PBE0 run on orthorhombic La4O8Pt [Cmmm], at the lattice parameters of La4NiO8 finished: calculated lowest direct bandgap = 4.271 eV
GGA-PBEsol run on tetragonal O3PbSn [I4/mcm], +0.75% equibiaxial strain in (001) finished: calculated lowest direct bandgap = 1.958 eV [expt.: unstrained O3PbSn (Fd-3m): band gap = 2.8 eV (powder, UV-vis diffuse reflectance)]
DD-RSH-CAM run on orthorhombic C26H18N4Ni [Cmc2_1], at 4.5 GPa finished: calculated lowest direct bandgap = 2.462 eV
HSE06+D3 run on monoclinic C4OS5 [Pc], at 2 GPa finished: calculated lowest direct bandgap = 2.311 eV, reciprocal of the direction-averaged inverse hole effective mass = 1.485 m₀
GW (G0W0@r²SCAN) run on stannite Cu2ZnSiTe4 [I-42m], -1.5% biaxial strain in the (110) plane finished: calculated lowest direct bandgap = 0.968 eV [expt.: unstrained Cu2ZnSiTe4 (tetragonal, I-42m): band gap = 1.47 eV]
SOGGA run on B1 NY, +1.6% biaxial strain parallel to (110), zero out-of-plane strain (remark: doubtful: the gap is so narrow that the bands may be crossed or inverted) finished: calculated lowest direct bandgap = 0.421 eV [expt.: unstrained NY (Fm-3m): smallest direct gap = 1.45 eV (powder, optical absorption edge)]
rev-vdW-DF2 run on trigonal PtS6SnTi [P3m1] finished: calculated lowest direct bandgap = 0.351 eV
PBEsol+U run on trigonal Cd2Mg2Se3Te [P3m1] finished: calculated lowest direct bandgap = 0.452 eV
HSE run on rhombohedral B2BaO4 [R3c], +1% [0001] uniaxial strain finished: calculated lowest direct bandgap = 6.635 eV
evGW0@r²SCAN run on orthorhombic C2Cl3N [Cmc2_1], at 3 GPa finished: calculated lowest direct bandgap = 8.135 eV
HSE run on orthorhombic Au2Se3Si [Cmc2_1] (remark: doubtful: it relaxed to a cell whose proportions differ from the given one's by over 8%) finished: calculated lowest direct bandgap = 2.678 eV, median optical transition energy E_med = 6.099 eV
HSE run on Hg2Cd3SSe4 [R3m] finished: calculated lowest direct bandgap = 0.638 eV
TASK run on monoclinic BeP2 [P2_1/c], +0.5% equibiaxial strain in (010) finished: calculated lowest direct bandgap = 1.529 eV
TPSS run on tetragonal AlB4N5 [I-4], +3% [001] uniaxial strain finished: calculated lowest direct bandgap = 4.377 eV
HSE03 run on trigonal Pb6Se5Te [P-3m1] finished: calculated lowest direct bandgap = 0.745 eV
r²SCAN+D3(BJ) run on Rn [P63/mmc] finished: calculated lowest direct bandgap = 5.522 eV
GGA-PBEsol run on tetragonal BaCaO6Ti2 [P4mm], at the lattice parameters of CaPbTi2O6 finished: calculated lowest direct bandgap = 2.386 eV
WC run on monoclinic LaO2 [C2/m] finished: calculated lowest direct bandgap = 3.500 eV
r²SCAN run on rhombohedral InLaS2 [R-3m], +3% biaxial strain parallel to (0001), zero out-of-plane strain finished: calculated lowest direct bandgap = 2.409 eV
HSE run on spinel Ga2O4Zn [Fd-3m] finished: calculated lowest direct bandgap = 4.547 eV, reciprocal of the direction-averaged inverse hole effective mass = 1.489 m₀
MS2 run on trigonal AlCaIrO6 [P-31c], at the lattice parameters of BaIrAlO6 (remark: doubtful: the gap is so narrow that the bands may be crossed or inverted) finished: calculated lowest direct bandgap = 0.163 eV
HSE run on orthorhombic NiO3Sc [Pnma], AFM stacking of FM (110) layers finished: calculated lowest direct bandgap = 2.377 eV, largest single-site spin moment (m_max) = 0.817 Bohr magnetons
HSE06+D3(BJ) run on triclinic C7H6BrN3O4S2 [P1] finished: calculated lowest direct bandgap = 4.553 eV
evGW@r²SCAN run on Cd3S2Te [Cm], +4.5% biaxial strain in the (001) plane finished: calculated lowest direct bandgap = 1.539 eV